Computed values

According to DFT-r2SCAN, Al3Sc4Ge [Pmm2] has a volume of 20.5 Å³/atom. According to DFT-r2SCAN, PbGa8 [I4/mmm] has a volume of 19.8 Å³/atom. According to DFT-r2SCAN, CrMn2ZnO6 [R3] (biaxial ε_∥ = -0.75%, (0001) plane) has a volume of 9.7 Å³/atom. At the DFT-PBEsol level, Cd3BeMg2Se6 [P3m1] shows a volume of 25.7 Å³/atom. At the DFT-PBEsol level, Al3CuLiNiZr3 [P-62c] (at 3 GPa) shows a volume of 15.9 Å³/atom. According to DFT-HSE06, GeZrO3 [P4mm] has a volume of 14.0 Å³/atom. According to DFT-HSE06, B4 ZnO has a volume of 12.0 Å³/atom. In experiments on it, the volume is 11.90 Å³/atom (293 K, diffraction). According to SG4, CdHg2ZnTe4 [I-4] has a volume of 32.6 Å³/atom. According to r2SCAN+rVV10, GaZnCo4N2 [P-6m2] has a volume of 9.9 Å³/atom. At the DFT-HSE06 level, HgCu2SiSeS2Te [Cm] (+2% uniaxial deformation along [001]) shows a volume of 22.6 Å³/atom. At the GFN1-xTB (tight binding) level, Al5InAs3P3 [P3m1] shows a volume of 22.3 Å³/atom. At the DFT-r2SCAN level, Ga2AuRhLa [P4/nmm] shows a volume of 19.9 Å³/atom. At the DFT-HSE06 level, 2H delafossite AgInO2 shows a volume of 14.8 Å³/atom. When AgInO2 (R-3m) is measured, the volume is 14.63 Å³/atom (diffraction). According to DFT-HSE06, Pb5CdSe3S3 [P4/mmm] has a volume of 27.1 Å³/atom. According to EAM (force field), PdNiCo2 [P4/nmm] has a volume of 12.1 Å³/atom. According to DFT-r2SCAN, Rh2HfP2 [P-3m1] has a volume of 15.5 Å³/atom.